Calculated properties

Experiment gives NpBr3 (P63/m) a volume of 29.73 Å³/atom (diffraction).
Q: What does r2SCAN+rVV10 give for NpBr3 [P63/m]?
A: The volume is 29.8 Å³ per atom.

Task: estimate the r2SCAN result for ErMoO<sub>4</sub>Br [P-1, no. 2].
Answer: volume 17.4 Å³ per atom

Q: What does r2SCAN give for Sr<sub>3</sub>Ni<sub>2</sub>Si<sub>3</sub> [Cmcm, no. 63]?
A: The volume is 22.1 Å³ per atom.

Q: What does r2SCAN+U give for Ba<sub>2</sub>MnPtO<sub>6</sub> [P-3m1, no. 164]?
A: The volume is 14.5 Å³ per atom.